formula & symmetry & observed & functional & result \\
\hline
Mg2CoRuSb2 & Ibam & - & r²SCAN & magnetization M 0.0 μ_B/atom \\
CaSe$_{2}$O$_{5}$ (calcium diselenite) & Pbca & volume = 14.98 Å³/atom (diffraction) & r²SCAN & cell volume per atom 15 A^3/atom \\
LaGeS$_{3}$ & Pna2$_{1}$ & - & r²SCAN & average QTAIM charge of La 1.98 e; average QTAIM charge of Ge 1.09 e; average QTAIM charge of S -1.02 e \\
Zr$_{4}$FePt & P4/mcc & - & r²SCAN & density of states at the Fermi level with spin-orbit coupling 1.23 per eV per atom; cohesion energy calculated with SO coupling 5.75 eV/atom \\
BaSi$_{2}$P$_{2}$ & P4$_{2}$mc & - & r²SCAN & dE_g/dP -27.5 meV/GPa; theoretical hydrostatic deformation potential of the gap (dE_g/dlnV) 1.71 eV; theoretical a$_{V}$ (lowest direct gap) 1.90 eV; B 62.0 GPa \\
Zr$_{5}$Ge$_{2}$Sb & I4/mcm & - & r²SCAN & real permittivity ε′ at 633 nm 4.4; imaginary part of the dielectric function at 633 nm 16 \\
BaSrSn2Bi & Imm2 & - & r2SCAN+rVV10 & theoretical energy gap including spin-orbit interaction 0.00 eV \\
Zr$_{2}$AgAl$_{2}$ & P4/mbm & - & r²SCAN & minimum Ag–Al interatomic distance 2.58 Å; smallest aluminum–aluminum separation d$_{min}$ 2.58 Å; minimum Zr–Al interatomic distance 2.85 Å \\
NaLiHfCl$_{6}$ & P$\bar{3}$1c & - & r2SCAN+rVV10 & principal EFG component V$_{zz}$ at the Na site -0.071 ×10²¹ V/m²; quadrupole asymmetry parameter for sodium 0.00; modulus of the sodium nuclear quadrupole coupling e²Qq/h 0.178 MHz; highest-frequency Na NQR line 0.089 MHz; principal EFG component V$_{zz}$ at the Li site -0.007 ×10²¹ V/m²; quadrupole asymmetry parameter for lithium 0.00 \\
TiV$_{2}$PtN & P4/mmm & - & r²SCAN & density of states at the Fermi level with spin-orbit coupling 0.40 per eV per atom; cohesion energy calculated with SO coupling 5.88 eV/atom \\
Rb$_{2}$YPuSe$_{4}$ & P2/m & - & r2SCAN+rVV10 & average QTAIM charge of Rb 0.79 e; average QTAIM charge of Y 1.98 e; average QTAIM charge of Pu 1.75 e; average QTAIM charge of Se -1.33 e \\
Fe$_{4}$Ti$_{2}$O$_{9}$ & P$\bar{1}$ & - & r2SCAN+U & magnetization M 0.5 μ_B/atom \\